DFT results

1. MgPdO<sub>3</sub> (R-3): HSE06 hybrid DFT theoretical band gap 3.4 eV
2. CsIO<sub>3</sub> (Pmn2<sub>1</sub>): DD-r2SCANH with spin-orbit coupling theoretical band gap 5.5 eV [expt.: CsIO3 (R3m): band gap 4.2 eV (powder)]
3. BaCe2O2Te2 (I4/mmm): HSE06 hybrid DFT theoretical band gap 1.8 eV
4. PtTiO<sub>4</sub> (Cmmm): HSE06 hybrid DFT theoretical band gap 1.3 eV